First-principles data

Crystal	Symmetry	Case	experiment	Method	Remark	Result
CoMnPrSi2	I-4m2, #119	-	-	PET-OMat-S (machine-learned potential)	-	ΔEf -0.64 eV per atom
ordered Si0.5Ge0.5	Pmna, #53	(100) slab, 6.0 Å thick hydrogen-passivated film	-	DFT-PBE	-	CBM depth below vacuum 3.32 eV
HgMg2Te4Zn	R3m, #160	(11-20) slab, film thickness 4.6 Å	-	DFT-PBE	-	average nearest-neighbor distance 2.701 Å; slab thickness between the outermost nuclei 2.993 Å; minimum atomic pair distance r_min 2.600 Å
Ge2Si	Pm, #6	Ga incorporated on the Si sublattice (site 2 of 4), 1-in-8 replacement	-	DFT (r2SCAN)	-	substitutional energy 0.25 eV
BiSb3Se2Te4	Cm	sheet, 2 layers	-	GLLB-SC	-	calculated band gap Eg 0.76 eV
InGaAl2N4	I-4	(100) surface, 4.5 Å film	-	DFT (r2SCAN)	-	average nearest-neighbor distance 1.805 Å; slab thickness between the outermost nuclei 3.486 Å; minimum atomic pair distance r_min 1.507 Å
InB2AlP4	Amm2	-	-	DFT (r2SCAN)	-	hole eff. mass (directional harmonic avg.) 0.293 m₀
CGeSi2	P3m1, #156	P incorporated on the Si sublattice (3-fold site), 1-in-18 replacement	-	DFT (r2SCAN)	-	electronic density of states near the Fermi level (within about 0.4 eV) 0.151 states/eV per atom
brucite-type FeH2O2	-	2D sheet, 1 ML	-	rev-vdW-DF2	doubtful	cleavage energy Ecl 0.53 J/m²
Zn2PBr	R3m	sheet, 3 layers	-	revPBE+D3(BJ)	doubtful	CBM depth below vacuum 4.07 eV
CoFePd2	Pmmm, #47	(110) slab, film thickness 4.4 Å	-	DFT (r2SCAN)	-	net spin moment 1.53 μB per atom
MgSc2Se4	I4_1/amd, #141	P incorporated on the Se sublattice, 1-in-16 replacement	-	DFT-PBEsol	-	lattice constant a 7.782 Å; cell length c 11.19 Å; average bond length at the dopant site (4 nearest neighbors) 2.564 Å; ΔV/V (per-atom volumes) -0.644 %
RuNiAl6	P-6m2	neutral Ni-on-Al antisite (next to 7 Al, 1 Ni and 3 Ru), 32-atom cell, from the pure elements	-	SevenNet-l3i5 (machine-learned potential)	-	formation enthalpy -1.09 eV
O2Sn	P4_2/nmc, #137	-	O2Sn (P42/mnm): volume = 11.92 Å³/atom (diffraction)	DFT-PBEsol	-	average volume per atom 11.6 Å³ per atom
chlorargyrite (AgCl)	-	(001) slab, film thickness 16.3 Å	AgCl (Fm-3m): ionisation energy = 6 eV (photoemission threshold)	DFT-PBE	-	IP 5.49 eV
PtSn4	Ccce, #68	(001) slab, film thickness 9.6 Å	PtSn4 (orthorhombic PtSn4, Ccce): work function = 4.7 eV (film, (010) face, photoemission secondary electron cut-off)	DFT-PBEsol	-	electron work function 4.35 eV